| compound | symmetry | system | theory | calculated band gap E$_{g}$ [eV] | lab value |
|---|---|---|---|---|---|
| MnPd$_{3}$PtNi$_{3}$ | P$\bar{4}$m2, tetragonal | - | PBEsol+DMFT | 0.00 | - |
| InGa2Al4P7 | Imm2 | - | GW (G₀W₀@HSE06) | 2.14 | - |
| MnAl | Pm$\bar{3}$m, cubic | +2.4% biaxial strain in the (001) plane | HSE06 | 0.00 | - |
| Pt$_{2}$Pd$_{2}$Ni$_{5}$ | C2/m, monoclinic | - | r2SCAN | 0.00 | - |
| TaNb$_{2}$Ni$_{2}$Al$_{7}$ | Cm, monoclinic | -1% biaxial strain in the (100) plane | optB88-vdW | 0.00 | - |
| SrAu$_{2}$Ga$_{2}$ | Fddd, orthorhombic | - | HSE06 | 0.00 | - |
| Fe2Rh5Cu | I4/mmm | - | mBEEF | 0.00 | - |
| PbCl2-type CdF$_{2}$ | - | +3% biaxial strain in the (010) plane | HSE06 | 4.85 | unstrained CdF2 (Fm-3m): band gap 8.0 eV (approximate value) |
| MgHgCdS$_{3}$ | P3m1, trigonal | - | PBEsol | 0.69 | - |
| SrNbNO$_{2}$ | Ima2, orthorhombic | - | revPBE0 | 3.61 | SrNbNO2 (alloy, I4/mcm): band gap 1.9 eV (optical absorption edge) |
| hexagonal perovskite CsVCl$_{3}$ | - | - | HSE12s | 3.98 | - |
| RbMoO3Cl | P21/m | on the lattice of RbUO3Cl | HSE06 | 2.35 | - |